DFT (PBE) run on orthorhombic B4 Cr1 Ho1 [Cmmm] finished: volume = 10 Å³ per atom
r²SCAN+rVV10 run on orthorhombic Br2 P1 S2 Sc3 [Immm] finished: volume = 23 Å³ per atom
DFT (PBE) run on NbVF6 [P-31c] finished: volume = 14 Å³ per atom
DFT (r2SCAN) run on orthorhombic MoN (molybdenum mononitride) [Cmce], spin-unpolarized finished: volume = 10 Å³ per atom [measured: MoN (P63mc): volume = 10.01 Å³/atom (diffraction)]